DFT results

PBEsol predicts that a (010)-oriented surface of ordered InBr<sub>0.5</sub>I<sub>0.5</sub> (Amm2) (4.6-Å-thick slab) has a computed lowest direct band-gap energy E<sub>dir</sub> of 1.822 eV.
Experimentally, In0.5Ga0.5N (alloy, wurtzite, P63mc) has a band gap of 1.75 eV (film, 295 K, optical absorption). PBE0 gives ordered In<sub>0.5</sub>Ga<sub>0.5</sub>N (R-3m) a computed lowest direct band-gap energy E<sub>dir</sub> of 2.322 eV.
Experiment gives ZnSe (F-43m) a band gap of 2.7 eV (p-type). PBE gives a (110)-oriented surface of zinc monoselenide (ZnSe) (18.3-Å-thick slab) a computed lowest direct band-gap energy E<sub>dir</sub> of 1.486 eV.
PBE+D3(BJ) gives LiN<sub>2</sub>P (I-42d) a computed lowest direct band-gap energy E<sub>dir</sub> of 4.643 eV.
vdW-DF predicts that a (100)-oriented surface of ordered SnS<sub>0.5</sub>Se<sub>0.5</sub> (Pmn2<sub>1</sub>) (6.2-Å-thick slab) has a computed lowest direct band-gap energy E<sub>dir</sub> of 1.006 eV.
revPBE gives the (11-20) surface of SnGeSeTe (R3m) (4.2 Å film) a computed lowest direct band-gap energy E<sub>dir</sub> of 1.387 eV.
PBE0@PBE predicts that a (001)-oriented surface of AlGaInN<sub>3</sub> (P2<sub>1</sub>) (9.8-Å-thick slab) has a computed lowest direct band-gap energy E<sub>dir</sub> of 3.485 eV.
Measurements on bulk Cs2O (R-3m) find a smallest direct gap of 2.2 eV (powder, 4.2 K, optical absorption). HSE06@PBE gives the (11-20) surface of Cs2O (R-3m) (4.3 Å film) a computed lowest direct band-gap energy E<sub>dir</sub> of 1.957 eV.